DFT results

HSE06 predicts that ordered Cd0.4Zn0.6S0.6Se0.4(11-20) (R3m, #160) (8.0 Å slab) has a mean NN distance of 2.384 angstrom, a geometric slab thickness excluding atomic radii of 6.997 angstrom and a minimum interatomic distance of 2.271 angstrom.
HISS predicts that the point defect Co_Ni (site 2 of 2) in La4Ni3O8 (I4/mmm, #139) (1 out of 6) has a total spin magnetic moment of the cell of 7 Bohr magnetons and a largest local magnetic moment (spin contribution) of 2.627 Bohr magnetons.
PBEsol gives the (010) surface of Li2UTe3 (C2/m) (19.1 Å film) a net magnetization of 0.33 μB per atom.
SevenNet-l3i5 (machine-learned potential) gives the point defect V_Pd× in Ca4Pd2Au (R-3m, #166) (28-site supercell, all Δμ = 0 relative to the elemental phases) a ΔE_f of 1.40 eV.
HSE06 predicts that SrRu2O6(10-11) (P-31m, #162) (13.5 Å slab) (remark: doubtful: it includes the strain energy of another functional's geometry) has a γ_surf of 0.20 J m-2.
r²SCAN+SOC predicts that the point defect W_Mo× (next to 8 Mo) in WMo8 (I4/mmm, #139) (27-atom supercell, W-rich conditions) (remark: doubtful: it includes the strain energy of another functional's geometry) has a ΔE_f of 0.02 eV.
CAM-B3LYP predicts that the point defect Zn_Ga (site 1 of 2) in Ga2B3N5 (Cm, #8) (1 out of 6) has a calculated largest gap near E_F of 4.971 eV and a calculated energy gap between occupied and unoccupied states of 0.000 eV.
r²SCAN+SOC gives Nb substituting for Ta in Ba3Ta2O7 (I4/mmm) (1 in 4) (remark: doubtful: it includes the strain energy of another functional's geometry) a substitution energy of 0.01 eV.
PBEsol predicts that Ca2CoNiO2 (I-42m) has a DOS near E_F (about ±0.4 eV) of 0.465 states/eV per atom, a spin polarization near E_F of -79.44 %, a largest local magnetic moment (spin contribution) of 0.931 Bohr magnetons and a mixing enthalpy with respect to P42/mmc CaNiO and P42/mmc CaCoO of 17.43 meV atom⁻¹.
optB86b-vdW predicts that CaZn4Al2 (I4/mmm, #139) has a calculated band gap of 0.00 eV.
PBEsol predicts that B2 TiRu (Pm-3m, #221) has an E_form of -0.74 eV per atom. Experiment gives it a formation enthalpy of -154 kJ/mol (calorimetry).
r²SCAN gives Y3Ag2Al7 (R-3m, #166) an E_form of -0.51 eV per atom.
r²SCAN predicts that a nanosheet of ordered TaWS3.5Se0.5 (Cm, #8) (layer count 1) (remark: doubtful) has an electron affinity χ of 5.71 eV.
optB88-vdW gives the point defect As_Sc× (next to 2 As, 1 S and 3 Te) in Sc8As3Te4S (R-3m, #166) (32-site supercell, all Δμ = 0 relative to the elemental phases) (remark: doubtful: it includes the strain energy of another functional's geometry) a ΔE_f of 3.28 eV.
r²SCAN gives the point defect La_Ba (next to 4 Cl and 2 Si) in Ba4SiCl4 (C2/m, #12) (1 out of 12) a unit cell dimension a of 15.21 angstrom, a cell length b of 4.667 angstrom, a unit-cell edge length c of 11.67 angstrom, an avg. dopant–NN distance (6 neighbors) of 3.152 angstrom and a change in average atomic volume of -3.799 %.
TM predicts that a (0001) film of Ag3Ga2 (about 11 Å thick, with Sn for the outermost Ga) (remark: doubtful: the cells may differ in a second way, such as a distortion that only some of them made, so their differences needn't come from the stated change) has a DOS near E_F (about ±0.2 eV) of 0.362 states/eV per atom.
r²SCAN predicts that Mg2Zr2Zn (I4/mmm, #139) has a cell volume per atom of 20.6 Å³/atom.
PBEsol gives Mg2Rh3In (P4/mmm, #123) a cell volume per atom of 15.2 Å³/atom.
r²SCAN gives the point defect As_Al× (site 3 of 6) in InAl6P4As3 (R3m, #160) (42-site supercell, all Δμ = 0 relative to the elemental phases) a ΔE_f of 2.86 eV.
r²SCAN gives Ni8Sb(001) (I4/mmm, #139) (5.4 Å slab) a largest local magnetic moment (spin contribution) of 0.693 Bohr magnetons.
PBEsol gives the point defect Li_Cd× in Rb2LiCdF6 (Fm-3m, #225) (40-atom simulation cell) (remark: doubtful: the average over energy may be far from the value at the Fermi level itself, and can even change the other way) a DOS near E_F (about ±0.4 eV) of 0.929 states/eV per atom.
r²SCAN+D3(BJ) predicts that a nanosheet of TaTe2 (P-6m2, #187) (4L) (remark: doubtful: the cells may differ in a second way, such as a distortion that only some of them made, so their differences needn't come from the stated change) has a work function of 5.08 eV.
MVS predicts that the point defect Y_U in L12 UTl3 (1 out of 8) has a DOS near E_F (about ±0.4 eV) of 0.461 states/eV per atom, a spin polarization near E_F of 2.98 %, a total spin magnetic moment of the cell of 2.569 Bohr magnetons and a largest local magnetic moment (spin contribution) of 2.821 Bohr magnetons.
HSE06 predicts that Ag substituting for Pt in PtPd2Al (I4/mcm) (1 in 8) has a DOS near E_F (about ±0.4 eV) of 0.388 states/eV per atom.
LDA gives the point defect Sr_Lu in fergusonite LuNbO4 (C2/c, #15) (1 out of 4) (remark: doubtful: it includes the strain energy of another functional's geometry) a substitution energy of 4.38 eV.
r²SCAN+D3(BJ) predicts that a nanosheet of PdNb2S4Se2 (C2/m, #12) (2L) has a mean NN distance of 2.426 angstrom, an out-of-plane distance between the outermost atoms of 9.496 angstrom and a mean interlayer spacing ⟨d⟩ of 5.969 angstrom.
GFN1-xTB (tight binding) gives TaSi7C8 (R3m, #160) a DOS near E_F (about ±0.4 eV) of 0.155 states/eV per atom.
r²SCAN gives Ba6PdAu2Ag (R3) a unit cell dimension a of 8.134 angstrom and a unit-cell edge length c of 22.92 angstrom.
rVV10 gives a nanosheet of HgB2C8N8 (P-3m1, #164) (2L) an electron affinity χ of 5.43 eV.
LDA predicts that the point defect v_V× (site 9 of 9) in V9S8 (P1, #1) (34-atom simulation cell) (remark: doubtful: the average over energy may be far from the value at the Fermi level itself, and can even change the other way) has a DOS near E_F (about ±0.4 eV) of 0.688 states/eV per atom.
PET-OMat-S (machine-learned potential) predicts that Se substituting for S in BeCd3S4 (P-43m) (1 in 16) has a substitution energy of 0.19 eV.
HISS gives Ca2LaRuO6 (Pc, #7) (remark: not the ground state) a calculated largest gap near E_F of 3.409 eV, a calculated energy gap between occupied and unoccupied states of 3.409 eV and a largest local magnetic moment (spin contribution) of 1.955 Bohr magnetons.